Formula & Space group & Case & Theory & Remark & Result & expt. \\
\hline
icosahedral boron arsenide (B6As) & - & [0001]–[11-20] shear strain: +0.75% & DFT-LDA & - & calculated smallest direct gap 2.650 eV & B6As (R-3m): smallest direct gap 3.46 eV (film, room-temperature spectroscopic ellipsometry) \\
Ag2FeSe2O6 & R-3m, no. 166 & - & PBEsol+SOC & not the ground state & density of states within about 0.4 eV of the Fermi level 0.274 states/eV per atom; largest spin moment on one atom 3.577 μB; largest orbital moment on one atom, in size 0.017 μB & - \\
LaFe & Cmcm, no. 63 & - & GGA-PBEsol & doubtful: it relaxed to a cell whose proportions differ from the given one's by over 8% & volume 22.1 Å³ per atom & - \\
Ta4N5 & I4/m & -2% biaxial strain in the (100) plane & PET-OMAD-S (machine-learned potential) & - & volume 10.7 Å³ per atom & - \\
Ti10Mn8FeCu & I4/mmm & - & GGA-PBEsol & - & volume 12.8 Å³ per atom & - \\
Fe6GaSn & P-6m2, no. 187 & with the lattice vectors of Fe6GaGe & GGA-PBEsol & - & density of states within about 0.2 eV of the Fermi level 0.624 states/eV per atom; spin polarisation near the Fermi level -12.33 %; largest spin moment on one atom 2.071 μB & - \\
C6H8Tl2O4 & P-1, no. 2 & - & r2SCAN+D3(BJ) & - & static dielectric constant 5.9 & - \\
Bi2Sn3Sb6 & R3m, no. 160 & P = 2 GPa & GGA-PBEsol & - & calculated band gap 0.00 eV & - \\
V8Ni & I4/mmm, no. 139 & - & MACE-MPA-0 (machine-learned potential) & without LO-TO splitting & highest zone-center phonon frequency 245 cm⁻¹ & - \\
Y8Te3 & C2/m, no. 12 & ε_biax = +2% in the (100) plane, all other strains zero & PET-OMAD-S (machine-learned potential) & - & energy relative to the unstrained cell 8.538 meV/atom; mean in-plane stress, positive in tension 2.285 GPa & - \\
ZnSiN2 & R3m, no. 160 & - & PET-MAD-S 1.6 (machine-learned potential) & - & formation energy -0.69 eV per atom & - \\
ScMnGe & Pnma, no. 62 & - & r²SCAN & not the ground state & bulk modulus 90 GPa & - \\
α-YSF & P4/nmm & - & GW (G0W0 from HSE06) & - & onset of strong absorption (10 per μm) 4.783 eV; reflectance at 589 nm 16.66 %; refractive index at 589 nm 2.379; extinction coefficient at 589 nm 0.000; refractive index at 193 nm 3.076; extinction coefficient at 193 nm 1.073 & - \\
MnAu5 & Amm2 & - & GGA-PBEsol & not the ground state & net magnetic moment 0.72 μB per atom & - \\
Sb3Te4 & R-3m & - & mBEEF & doubtful: it includes the strain energy of another functional's geometry & formation energy -0.05 eV per atom & - \\
Pb4MnSe2Te3 & I4mm, no. 107 & (001) in-plane biaxial strain of -1.2% & HSE & not the ground state & net magnetic moment 0.50 μB per atom & - \\
MgHg2S3 & Cm, no. 8 & Imm2 configuration & HSE & - & median energy of the optical transitions 6.396 eV; energy relative to the Cc order -0.112 meV/atom & - \\
Bi2Te3 & P-3m1, no. 164 & ε_biax = +2% in the (0001) plane, all other strains zero & rev-vdW-DF2 & - & calculated smallest direct gap 0.481 eV & unstrained Bi2Te3 (R-3m): smallest direct gap 0.18 eV \\
CsSrBi & P4/nmm, no. 129 & P = 1 GPa & HSEsol & - & calculated smallest direct gap 1.437 eV; median energy of the optical transitions 3.620 eV & - \\
NaLiBa2Nb4O12 & I4/mmm, no. 139 & P = 3 GPa & r²SCAN & - & lattice constant a 7.980 Å; lattice constant c 8.004 Å; density 5.656 g/cm³; mean distance to the nearest neighbour 2.140 Å; shortest distance from Li to its first shell of neighbours 2.570 Å; longest distance from Li to its first shell of neighbours 2.939 Å & - \\
NbReSe4 & - & nanosheet & DFT-LDA & - & ionization potential 5.58 eV & - \\
LaFeO3 & R-3c & spins up-down-up-down & HSE12s & doubtful & largest spin moment on one atom 2.732 μB & LaFeO3 (Pnma): ordered moment 4.4 μB (for Fe, 110 K, neutron powder diffraction) \\
La3InN2 & P63/mmc, no. 194 & - & optPBE-vdW & - & density of states within about 0.4 eV of the Fermi level 0.680 states/eV per atom & - \\
Mg2Y3Al & P-3m1, no. 164 & with the lattice vectors of Mg2Y3In & vdW-DF-cx & - & density of states within about 0.2 eV of the Fermi level 0.984 states/eV per atom & - \\